DFT (r2SCAN) predicts that ordered Sn0.5Si0.5HfO4 (No. 71) has an electron band mass of 0.42 mₑ.
DFT (LDA) gives L12 Ru3Nb (remark: without LO-TO splitting) a maximum zone-center phonon frequency (no LO-TO splitting) of 214 1/cm.
DD-RSH-CAM gives ordered ZnS0.5Se0.5 (No. 156) a theoretical bandgap energy of 3.14 eV.
DFT (r2SCAN) predicts that YLaCa4N4 (No. 10) has a theoretical bandgap energy of 0.00 eV.
DFT (PBEsol) predicts that gamma-CuBr (No. 216) (at 2 GPa) (remark: without LO-TO splitting) has a maximum zone-center phonon frequency (no LO-TO splitting) of 161 1/cm. In experiments on CuBr (F-43m) at ambient pressure, the highest zone-centre phonon is 138 cm⁻¹ (single crystal, 80 K, Raman).
DFT (LDA) predicts that Pb2TeBr2 (No. 166) has a formation energy of -0.82 eV per atom.
DFT (r2SCAN) predicts that Mg2SrN2 (No. 164) (+1% biaxial strain in the (0001) plane) has an energy difference ΔE with respect to the unstrained lattice of 1.883 meV/atom and an average in-plane stress (σxx + σyy)/2 (tensile > 0) of 2.191 GPa.
DFT (PBEsol) predicts that Zn2CdS3 (No. 36) has a formation energy of -0.75 eV per atom.
DFT (r2SCAN) gives ordered Mg0.8Zn0.2O (No. 87) a static k value of 11.7.
DFT (PBEsol) predicts that Al2Ta (No. 129) has a formation energy of 0.30 eV per atom.
hybrid DFT (HSE06) gives CdCu6In (P-6m2) a formation energy of -0.02 eV per atom.
DFT (r2SCAN) gives VInO4 (No. 63) (+1.5% shear strain between [010] and [001]) (remark: without LO-TO splitting) a maximum zone-center phonon frequency (no LO-TO splitting) of 943 1/cm. Experimentally, unstrained VInO4 (Cmcm) has a highest zone-centre phonon of 918 cm⁻¹ (Raman).
hybrid DFT (HSE06) gives ordered K0.5Li0.5CuBr2 (No. 23) a longest Cu bond length in the first coordination shell of 2.675 Å.
DFT (LDA) gives ilmenite-type ZnGeO3 (R-3) a theoretical bandgap energy of 2.58 eV.
optB88-vdW predicts that PbSi5 (No. 12) has a formation energy of 0.20 eV per atom.
DFT (PBEsol) gives Sn4RhIr (No. 123) a density of states within about 0.2 eV of the Fermi energy of 0.390 states/eV per atom, a ħω_p (directional average) of 5.503 eV, a ħω_p,ab of 5.621 eV, a ħω_p,c of 5.258 eV and a basal-plane resistivity scaling figure of merit (ρ0λ) of 12.81 10⁻¹⁶ Ω m².
rev-vdW-DF2 predicts that skippenite (Bi2Se2Te) has a lowest optical-branch frequency at the BZ center (negative for an imaginary mode) of 41.54 1/cm, a directionally averaged lattice thermal conductivity κL at room temperature of 1.775 W/mK, a κ_lat ⊥ c at room temperature of 2.168 W/mK, a lattice thermal conductivity κL along c at room temperature of 0.988 W/mK and an average lattice thermal conductivity of the isotopically pure crystal at room temperature of 1.784 W/mK. When it is measured, the thermal conductivity is 1.45 W/(m K) (total, n-type) and the thermal conductivity is 1.45 W/(m K) (n-type).
DFT (PBEsol) predicts that HfNbV2N4 (P3m1) (remark: doubtful: the average over energy may be far from the value at the Fermi level itself, and can even change the other way) has a density of states within about 0.2 eV of the Fermi energy of 0.306 states/eV per atom.
DFT (PBEsol) gives CuPdSr2 (No. 160) (-3% biaxial strain in the (11-20) plane) a lowest optical-branch frequency at the BZ center (negative for an imaginary mode) of 74.70 1/cm.
LDA+SOC gives ZrNbAlC (P63mc) a density of states within about 0.2 eV of the Fermi energy of 0.330 states/eV per atom.
DFT (PBEsol) predicts that TiCaF6 (No. 225) has a volume per atom of 17.4 A^3/atom. In the lab, TiCaF6 (R-3m) shows a volume of 16.99 Å³/atom (diffraction).
PET-OMat-S (machine-learned potential) predicts that ordered Hf0.5Ti0.5Ge0.5Si1.5 (No. 5) has a bulk modulus B0 of 128 GPa.
DFT (LDA) predicts that Y4PNS2 (No. 10) has a volume per atom of 18.9 A^3/atom.
DFT (r2SCAN) predicts that CsClI6 (R-3m) has a theoretical bandgap energy of 1.17 eV.
PET-OMat-S (machine-learned potential) gives ordered In0.8Ga0.2P0.2As0.8 (No. 44) a bulk modulus B0 of 52 GPa.
DFT (r2SCAN) predicts that PbAg2Cl4 (No. 12) has a mean distance between the Cl site and its first-shell neighbors of 2.692 Å.
SCAN gives MoTiCAs (No. 187) a volume per atom of 13.0 A^3/atom.
hybrid DFT (HSE06) gives In5Al2P4As3 (R3m) a volume per atom of 25.3 A^3/atom.
hybrid DFT (HSE06) predicts that IrLaSr (No. 156) has a formation energy of -0.43 eV per atom.
hybrid DFT (HSE06) predicts that GaPd5Se (No. 123) has a theoretical bandgap energy of 0.00 eV.
DFT (r2SCAN) gives Sr4TeSe3 (R-3m) a formation energy of -2.28 eV per atom.
DFT (PBEsol) gives SnRuZr (No. 189) a crystal density of 9.393 g/cm3, an avg. NN distance rNN of 2.766 Å, a lattice parameter a of 7.580 Å, a lattice parameter c of 3.315 Å and a Sn-site bond length averaged over the 4 nearest neighbours of 2.722 Å.